Simulation summary

- InHg7S6Cl5 [P-1]: PBE unit-cell edge length a 7.686 Å, cell parameter along the b axis 11.100 Å, c 14.226 Å, interaxial angle alpha 110.76 deg, unit-cell angle β 107.31 deg, interaxial angle gamma 90.69 deg
- ZrS3 [P21/m]: PBE unit-cell edge length a 5.194 Å, cell parameter along the b axis 3.650 Å, c 9.900 Å, unit-cell angle β 95.23 deg; vs experiment: a = 5.134, b = 3.636, c = 9.003 Å (powder XRD, on the paper's own axes)
- cubic perovskite CoKF3: r2SCAN+D4 unit-cell edge length a 4.044 Å; vs experiment: a = 4.069 Å (perovskite)
- wurtzite AlN [P63mc]: PBEsol unit-cell edge length a 3.114 Å, c 4.984 Å; vs experiment: a = 3.112, c = 4.981 Å (wurtzite)
- Ba6SbB3S12 [P21/c]: vdW-DF3-opt2 unit-cell edge length a 12.834 Å, cell parameter along the b axis 21.002 Å, c 8.321 Å, unit-cell angle β 101.45 deg
- C54 TiSi2 [Fddd]: r²SCAN unit-cell edge length a 4.780 Å, cell parameter along the b axis 8.226 Å; vs experiment: a = 4.8, b = 8.27, c = 8.55 Å (quoted from Rosenkranz and Frommeyer, on the paper's own axes)
- AuCl3 [P21/c]: AM05 (remark: it relaxed far from the starting structure) unit-cell edge length a 10.450 Å, cell parameter along the b axis 11.768 Å, c 10.033 Å, unit-cell angle β 116.03 deg; vs experiment: a = 6.57, b = 11.04, c = 6.44 Å (X-ray cell quoted from Acta Cryst. 11, on the paper's own axes)
- double perovskite WMgBa2O6: r²SCAN unit-cell edge length a 8.136 Å; vs experiment: a = 8.108 Å (diffraction)
- perovskite KCuF3 [I4/mcm]: LAK unit-cell edge length a 5.831 Å, c 7.873 Å; vs experiment: a = 5.855, c = 7.85 Å (tetragonal distorted perovskite, 298 K, larger tetragonal cell, X-ray powder diffraction)
- Li2GeO3 [Cmc21]: PBE0 unit-cell edge length a 9.601 Å, cell parameter along the b axis 5.461 Å, c 4.859 Å; vs experiment: a = 9.634, b = 5.481, c = 4.843 Å (diffraction, on the paper's own axes)
- CdP4 [P21/c]: MS2 unit-cell edge length a 5.274 Å, cell parameter along the b axis 5.148 Å, c 7.612 Å, unit-cell angle β 98.98 deg; vs experiment: a = 5.27, b = 5.19, c = 7.66 Å (X-ray diffraction, on the paper's own axes)
- CsSbS2 [P21/c]: r2SCAN-L unit-cell edge length a 7.879 Å, cell parameter along the b axis 9.818 Å, c 7.077 Å, unit-cell angle β 100.70 deg; vs experiment: a = 7.715, c = 7.059 Å (structure determination, on the paper's own axes)
- pyrite-type OsS2: revPBE+D3 unit-cell edge length a 5.590 Å; vs experiment: a = 5.63 Å (C2 (pyrite type), diffraction)
- defect chalcopyrite In2CdTe4: r2SCAN+D4 unit-cell edge length a 6.317 Å, c 12.511 Å; vs experiment: a = 6.205, c = 12.401 Å (X-ray diffraction)
- Ba5B3O9F [Pnma]: MS2 unit-cell edge length a 7.636 Å, cell parameter along the b axis 14.813 Å, c 10.270 Å; vs experiment: a = 7.608, b = 14.83, c = 10.287 Å (293 K, diffraction, on the paper's own axes)
- calcium ferrite-type In2SrO4: BEEF-vdW unit-cell edge length a 10.004 Å, cell parameter along the b axis 3.331 Å, c 11.692 Å; vs experiment: a = 9.809, b = 3.265, c = 11.449 Å (diffraction, on the paper's own axes)